At the r²SCAN level, Sn2GaAgBa [No. 119] shows an electrons per atom (filled shells, Ba 5p) of 6.0, a band centre from the Fermi level (filled shells, Ba 5p) of -14.15 eV, an electrons per atom (filled shells, Ag 4d) of 9.8, a band centre from the Fermi level (filled shells, Ag 4d) of -5.07 eV, an electrons per atom (filled shells, Ga 4s) of 1.3 and a band centre from the Fermi level (filled shells, Ga 4s) of -6.24 eV.
At the r²SCAN level, Ni4SrSbAs2 [No. 123] shows a reflectance (450 nm) of 39 %, a reflectance (550 nm) of 49 %, a reflectance (633 nm) of 59 % and a reflectance (650 nm) of 60 %.
At the r²SCAN level, Ca2MgRh4Ga3 [P-4m2] shows a formation energy of -0.69 eV per atom.
According to r²SCAN, YbRb3F6 [No. 14] has a distance to the next valence band of its spin of 0.00 eV and a distance to the valence top of the other spin of 0.98 eV.
According to r2SCAN+U, Cr2Cu3O8 [No. 2] has a formation energy of -1.32 eV per atom.
At the r²SCAN level, YMg3Rh [P21/m] shows a mean Bader charge (Y) of 1.50 e, a mean Bader charge (Mg) of 0.74 e and a mean Bader charge (Rh) of -3.72 e.
At the r²SCAN level, Bi2GaHf6 [No. 189] shows a formation energy of -0.34 eV per atom.
According to r²SCAN, CuKSe [No. 194] has a distance to the next valence band of 0.00 eV.
At the r²SCAN level, AlCaSr [No. 63] shows a width of hyperbolic range of 0.00 eV and a mean interband ε2 from 800 to 2500 nm of 29.
According to r²SCAN, YCuS2 [Pnma] has an electron density of states mass of 2.7 m_e, an effective density of conduction states at 300 K of 1.1e+20 per cm³, a distance to the next conduction band of 0.00 eV, a hole mass of 1.4 m_e, a hole density of states mass of 1.3 m_e and an effective density of valence states at 300 K of 3.7e+19 per cm³.
According to r²SCAN, Pd3BaGe2 [No. 191] has a states at the Fermi level per eV per atom of its element (Ba 5d) of 1.28, a states at the Fermi level per eV per atom of its element (Pd 4d) of 0.30, a states at the Fermi level per eV per atom of its element (Ge 4s) of 0.10 and a states at the Fermi level per eV per atom of its element (Ge 4p) of 0.56.
According to r2SCAN+U, Pd4Ni3SrO12 [No. 204] has a field gradient's asymmetry (O) of 0.81, a quadrupole coupling size (O) of 9.25 MHz and a highest NQR line (O) of 2.53 MHz.
At the r²SCAN level, CuTi6Se2 [No. 189] shows a reflectance (450 nm) of 50 %, a reflectance (550 nm) of 54 %, a reflectance (633 nm) of 58 % and a reflectance (650 nm) of 58 %.
At the r²SCAN level, Y2H2S [No. 164] shows a formation energy of -1.44 eV per atom.
In experiments on PdLi2O3 (C2/m), the band gap is 2.29 eV (UV-vis diffuse reflectance). At the HSE06 level, PdLi2O3 [No. 12] shows a calculated band gap of 3.20 eV.
At the r²SCAN level, AuIr3Ca2Ge4 [No. 115] shows a nearest neighbours (Ir–Ge) of 2.42 Å, a nearest neighbours (Au–Ge) of 2.56 Å and a nearest neighbours (Ca–Ir) of 3.23 Å.
At the HSE06 level, MgAgBaF6 [No. 12] shows a calculated least direct gap of 3.10 eV.
At the r2SCAN+rVV10 level, C15H11N3O4S [No. 4] shows a volume of 9.8 Å³ per atom.
At the r²SCAN level, PtRh2Ta [No. 123] shows a calculated band gap of 0.00 eV.
According to r2SCAN shifted to the HSE06 gap, Fr2TcF7 [C2/c] has a refractive index at 589 nm (along a) of 1.61, a refractive index at 589 nm (along b) of 1.65 and a refractive index at 589 nm (perpendicular to the ab plane) of 1.65.
According to r²SCAN, Ti2NbGe [P4/mmm] has a formation energy of -0.41 eV per atom.
At the r2SCAN+U level, Fr2NaTiF6 [C2/m] shows a volume of 18.3 Å³ per atom.
According to r2SCAN + SOC, Ge7Si9 [P1] has a r2SCAN gap with the coupling of 0.67 eV.
At the r²SCAN level, MgP2 [No. 64] shows a bulk modulus of 68 GPa.